Simulation summary

h-BN, -1% (0001) biaxial strain | rev-vdW-DF2 | V/N: 8.7 Å³/atom; vs measured: unstrained BN (P63/mmc): volume 9.04 Å³/atom (diffraction)
Ag1 Au6 Rb1 S4 (Cm, no. 8) | DFT-PBE | V/N: 27.9 Å³/atom
tetragonal LaC2 (I4/mmm), -0.8% uniaxial strain along [001] | DFT-PBEsol | V/N: 16.4 Å³/atom; vs measured: unstrained LaC2 (I4/mmm): volume 16.95 Å³/atom (diffraction)
Al3 Co4 Fe1 (P4/mmm, no. 123), +2% (100) biaxial strain | DFT-PBE | V/N: 11.9 Å³/atom
Al7 As2 N2 P3 (Cm, no. 8), P = 6 GPa | DFT-PBEsol | V/N: 16.5 Å³/atom
As1 Cu3 P1 (P6̄m2, no. 187), P = 4 GPa | DFT-PBE | V/N: 17.1 Å³/atom
N6 Ta1 W4 Zr1 (P3m1, no. 156), +0.5% (0001) biaxial strain | MACE-MPA-0 (machine-learned potential) | V/N: 10.6 Å³/atom
CuZnO2 (P4mm) | rVV10 | V/N: 12.5 Å³/atom
Ga2 Ni2 Sr1 Zr1 (Imm2, no. 44), P = 0.5 GPa | DFT-PBE | V/N: 19.1 Å³/atom
Mn1 Si1 Ti1 (Pnma, no. 62) | DFT-PBE | V/N: 13.6 Å³/atom
Ba1 La1 Li1 O6 Te1 (F4̄3m, no. 216) | SevenNet-l3i5 (machine-learned potential) | V/N: 13.2 Å³/atom
O6 Rh1 Sr3 V1 (R3̄c, no. 167) | PBE+U | V/N: 13.7 Å³/atom
Ti2InC (P63/mmc), +2.25% uniaxial strain along [11-20] | DFT-PBEsol | V/N: 14.9 Å³/atom
As2 Mg1 Na2 Zn1 (P4̄m2, no. 115), -1% (001) biaxial strain | PET-MAD-S 1.6 (machine-learned potential) | V/N: 20.9 Å³/atom
La2C3 (I-43d), -1% uniaxial strain along [111] | MACE-MPA-0 (machine-learned potential) | V/N: 17.2 Å³/atom; vs measured: unstrained La2C3 (I-43d): volume 17.14 Å³/atom (diffraction)
S2 Se2 Sn1 V1 (P6̄m2, no. 187) | PBE+D3(BJ) | V/N: 19.8 Å³/atom
As1 F1 Sn1 (F4̄3m, no. 216), P = 1.5 GPa | DFT-PBEsol | V/N: 18.9 Å³/atom
Ta3Ru5B2 (P4/mbm), -1.2% uniaxial strain along [110] | PET-MAD-S 1.6 (machine-learned potential) | V/N: 13.2 Å³/atom
anti-CdI2-type Ti2O (P-3m1) | PET-MAD-S 1.6 (machine-learned potential) | V/N: 12.1 Å³/atom
S1 Te1 Zn2 (P4̄m2, no. 115) | PET-OMAD-S+D3(BJ) (machine-learned potential) | V/N: 22.6 Å³/atom
Cu1 O3 Zr1 (R3, no. 146) | SevenNet-0 (machine-learned potential) (remark: not the ground state) | V/N: 11.8 Å³/atom
Ba1 Hf3 O9 Sr2 (Cmmm, no. 65) | WC | V/N: 14.0 Å³/atom
Al2PAs (P3m1), +1% biaxial strain in the (0001) plane | CHGNet 0.3.0 (machine-learned potential) | V/N: 22.2 Å³/atom
B2 Mo1 (P6₃/mmc, no. 194), P = 16 GPa | DFT-PBEsol | V/N: 8.6 Å³/atom; vs measured: B2 Mo1 (P6/mmm) at ambient pressure: volume 8.36 Å³/atom (diffraction)